Computed values

In experiments on NbAs (I41md), the highest zone-centre phonon is 268 cm⁻¹ (at room temperature, by Raman spectroscopy, on a single crystal).
Q: What does PET-OMAD-S (machine-learned potential) give for NbAs (I4₁md) (under 10 GPa) (remark: without LO-TO splitting)?
A: The highest-frequency Γ mode without LO–TO splitting is 306 cm⁻¹.

Q: What does PET-OMat-S (machine-learned potential) give for hexagonal InGaO3 (P63/mmc) (-0.8% uniaxial strain along [0001]) (remark: without LO-TO splitting)?
A: The highest-frequency Γ mode without LO–TO splitting is 637 cm⁻¹.

Task: estimate the GFN1-xTB (tight binding) result for Ti (P6/mmm) (-1.5% biaxial strain in the (0001) plane) (remark: without LO-TO splitting).
Answer: highest-frequency Γ mode without LO–TO splitting 302 cm⁻¹

Q: What does PET-MAD-S 1.6 (machine-learned potential) give for CaSnN₂ (R3̄m) (remark: without LO-TO splitting)?
A: The highest-frequency Γ mode without LO–TO splitting is 822 cm⁻¹.

Task: estimate the WC result for B2 RuAl (Pm3̄m) (under 2.5 GPa) (remark: without LO-TO splitting).
Answer: highest-frequency Γ mode without LO–TO splitting 326 cm⁻¹

Task: estimate the PET-OMat-S (machine-learned potential) result for rock salt HfN (remark: without LO-TO splitting).
Answer: highest-frequency Γ mode without LO–TO splitting 474 cm⁻¹

When LuPO4 (I41/amd) at ambient pressure is measured, the highest zone-centre phonon is 1069 cm⁻¹ (single crystal, polarized micro-Raman at room temperature).
Q: What does DFT-PBEsol give for zircon-type LuPO₄ (under 6 GPa) (remark: without LO-TO splitting)?
A: The highest-frequency Γ mode without LO–TO splitting is 1074 cm⁻¹.

Q: What does DFT-r2SCAN give for HfZr₂CN₂ (P3̄m1) (remark: without LO-TO splitting)?
A: The highest-frequency Γ mode without LO–TO splitting is 596 cm⁻¹.

Q: What does MACE-MPA-0 (machine-learned potential) give for MoSi2-type Ti₂Pd (biaxial ε∥ = +0.75%, (001) plane) (remark: without LO-TO splitting)?
A: The highest-frequency Γ mode without LO–TO splitting is 319 cm⁻¹.

Q: What does DFT-r2SCAN give for Ta₃HfC₄ (I4/mmm) (remark: without LO-TO splitting)?
A: The highest-frequency Γ mode without LO–TO splitting is 648 cm⁻¹.

Task: estimate the DFT-PBEsol result for TiAl3-type InPd₃ (remark: without LO-TO splitting).
Answer: highest-frequency Γ mode without LO–TO splitting 207 cm⁻¹

Task: estimate the DFT-r2SCAN result for TaTiMo (P3m1) (remark: without LO-TO splitting).
Answer: highest-frequency Γ mode without LO–TO splitting 217 cm⁻¹

As measured, unstrained KTaO3 (Pm-3m) has a highest zone-centre phonon of 546 cm⁻¹ (single crystal, 300 K, hyper-Raman scattering).
Task: estimate the DFT-PBEsol result for KTaO₃ (Pm3̄m) (biaxial ε∥ = -2.4%, (001) plane) (remark: without LO-TO splitting).
Answer: highest-frequency Γ mode without LO–TO splitting 630 cm⁻¹

Q: What does DFT-PBEsol give for sinoite (Si₂N₂O) (under 12 GPa) (remark: without LO-TO splitting)?
A: The highest-frequency Γ mode without LO–TO splitting is 1063 cm⁻¹.

Q: What does DFT-PBE give for NiCuAl₂ (P4/mmm) (remark: without LO-TO splitting)?
A: The highest-frequency Γ mode without LO–TO splitting is 339 cm⁻¹.

Q: What does DFT-PBE give for CsCl-type RuSi (Pm-3m) (+1.5% uniaxial strain along [110], other dimensions held) (remark: without LO-TO splitting)?
A: The highest-frequency Γ mode without LO–TO splitting is 226 cm⁻¹.

Task: estimate the DFT-PBEsol result for TiAgCuRu (P4mm) (remark: without LO-TO splitting).
Answer: highest-frequency Γ mode without LO–TO splitting 275 cm⁻¹

Q: What does DFT-PBEsol give for TiRuNiAl (P4mm) (remark: without LO-TO splitting)?
A: The highest-frequency Γ mode without LO–TO splitting is 411 cm⁻¹.

Task: estimate the DFT-PBEsol result for ordered Sc₀.₅Al₀.₅N (R3̄m) (+3.38% shear deformation between [0001] and [112̄0]) (remark: without LO-TO splitting).
Answer: highest-frequency Γ mode without LO–TO splitting 686 cm⁻¹

Task: estimate the DFT-PBEsol result for Nowotny–Juza LiZnN (under 5 GPa) (remark: without LO-TO splitting).
Answer: highest-frequency Γ mode without LO–TO splitting 505 cm⁻¹

Task: estimate the PET-MAD-S 1.6 (machine-learned potential) result for rock salt HfC (+4.5% shear deformation between [001] and [110]) (remark: without LO-TO splitting).
Answer: highest-frequency Γ mode without LO–TO splitting 422 cm⁻¹

Task: estimate the PET-OMat-S (machine-learned potential) result for AlB2-type MgB₂ (P6/mmm) (biaxial ε∥ = -1.6%, (112̄0) plane) (remark: without LO-TO splitting).
Answer: highest-frequency Γ mode without LO–TO splitting 699 cm⁻¹

Task: estimate the DFT-PBEsol result for RhNiAl₂ (P4/mmm) (remark: without LO-TO splitting).
Answer: highest-frequency Γ mode without LO–TO splitting 402 cm⁻¹

Q: What does DFT-PBEsol give for ordered PdGe₀.₅Si₀.₅ (P4/mmm) (remark: without LO-TO splitting)?
A: The highest-frequency Γ mode without LO–TO splitting is 303 cm⁻¹.